First-principles data

The (110) surface of gamma-CuI (F-43m) (6.3 Å film) was studied in BLYP, where its γ_surf equals 0.06 J/m^2.

Within DD-r2SCANH, Sb-site Ge (GeSb) in α-Cs3Sb2Cl9 (P-3m1) (1 in 4) is found to have a theoretical width of the largest electronic gap close to EF of 2.020 eV and a theoretical HOMO-LUMO energy gap ΔEHL of 0.000 eV. Measurements on undoped Cs3Sb2Cl9 (P-3m1) find an optical gap of 2.96 eV (powder, absorption edge).

Within r2SCAN, Fe2MnGeN (I4/mcm) (remark: not the ground state; doubtful) is found to have a G_Hill of 27.07 GPa, a Young's modulus (Voigt–Reuss–Hill average) of 76.73 GPa, a single-crystal elastic constant C11 of 250.7 GPa, a single-crystal elastic constant C12 of 129.1 GPa, a single-crystal elastic constant C13 of 99.10 GPa and a single-crystal elastic constant C33 of 238.9 GPa.

Within PBEsol, NaAg3Al2B2S8 (C2) is found to have an effective mass of electrons of 0.24 mₑ.

Within HSE06, Nb2CN (Cmc21) (remark: doubtful: it includes the strain energy of another functional's geometry) is found to have a formation energy per atom of -0.77 eV atom⁻¹.

Mo-site Zn (ZnMo) in MoN (P3m1) (1 in 18) was studied in HSE06, where its N(E) within ~0.4 eV of EF equals 0.419 states/eV per atom.

Within LDA, In4GaNAs4(100) surface (I-4) (13.6 Å film) is found to have an ionization potential of 5.00 eV.

Within mBJ, S-site I (IS) (site 2 of 3) in ZrS3 (P21/m) (1 in 24) (remark: doubtful) is found to have a net spin magnetization integrated over the cell of 0.333 μ_B and a largest local spin magnetic moment μ_spin of 0.127 μ_B.